| compound | symmetry | experiment | method | remark | net spin moment [μB per atom] |
|---|---|---|---|---|---|
| Hf₉Mo₄Fe | P6₃/mmc, #194 | - | DFT (r2SCAN) | the magnetic order is undecided | 0.1 |
| SrMgO₂ | Pnma, #62 | - | DFT (r2SCAN) | - | 0.0 |
| Gd24ScGa7O48 | Cm | - | DFT (r2SCAN) | the magnetic order is undecided | 0.0 |
| Pt₅Ga₃ | Cmmm, #65 | - | DFT (r2SCAN) | - | 0.0 |
| Ti₃S | Cmcm, #63 | - | DFT (r2SCAN) | - | 0.0 |
| MgCu₆Al₆ | Immm, #71 | - | DFT (r2SCAN) | - | 0.0 |
| marcasite-type cobalt ditelluride | - | - | r²SCAN+rVV10 | - | 0.3 |
| V₃GeC | Cmcm, #63 | - | DFT (r2SCAN) | - | 0.0 |
| La3AsN2 | Pmmn | - | DFT (r2SCAN) | - | 0.0 |
| Sr₆NbO₈ | Fm3̄m, #225 | - | DFT (r2SCAN) | - | 0.0 |
| KCa₈Mn₁₅Sb₁₆ | Cm, #8 | - | r²SCAN+rVV10 | the magnetic order is undecided | 0.1 |
| NaLaNi | Cmcm, #63 | - | DFT (r2SCAN) | - | 0.0 |
| Li6Mn15O32 | P-1 | - | r²SCAN+U | the magnetic order is undecided | 0.3 |
| Sr₂AlWO₆ | Fm3̄m, #225 | - | DFT (r2SCAN) | - | 0.1 |
| Cs2GeSe3 | C2/m | - | HSE06+D3 | - | 0.0 |
| Sr₁₆Y₇ScTa₈O₄₈ | I4/m, #87 | - | DFT (r2SCAN) | - | 0.0 |
| Ca3WO6 | P21/c | - | r²SCAN+U | - | 0.0 |
| Tb₂GaSe | Cmcm, #63 | - | DFT (r2SCAN) | 4f moments left out | 0.0 |
| MgZnSe2 | I-42d | - | hybrid DFT (HSE06) | - | 0.0 |
| BaCu₉Si₄ | I4/mcm, #140 | - | DFT (r2SCAN) | - | 0.0 |
| Pd5Al | Pnma | - | DFT (r2SCAN) | - | 0.0 |
| La₃BiO₆ | Ibca, #73 | - | DFT (r2SCAN) | - | 0.0 |
| wurtzite boron monophosphide | - | - | hybrid DFT (HSE06) | - | 0.0 |
| anatase titanium(IV) oxide | I4₁/amd, #141 | - | r²SCAN+rVV10 | - | 0.0 |
| Ti₃Hg₃O | Fd3̄m, #227 | - | r²SCAN+rVV10 | - | 0.0 |
| SiP2O7 | P63/m | - | hybrid DFT (HSE06) | - | 0.0 |
| KTa₂Nb₂O₆ | P4/mmm, #123 | - | DFT (r2SCAN) | - | 0.0 |
| pyrochlore Gd₂Mo₂O₇ | - | saturation moment per atom = 1.436 μB (cubic pyrochlore, powder, 2.5 K, magnetisation) | DFT (r2SCAN) | the magnetic order is undecided | 1.6 |
| Ba₃YMg₄ | P4/mmm, #123 | - | DFT (r2SCAN) | the magnetic order is undecided | 0.0 |
| AgSbTe | C2/m, #12 | - | hybrid DFT (HSE06) | - | 0.0 |
| rock-salt TiN | Fm-3m | - | r²SCANh | - | 0.0 |
| SrSc₇Cr₈Te₈O₄₈ | P1̄, #2 | - | r²SCAN+U | the magnetic order is undecided | 0.0 |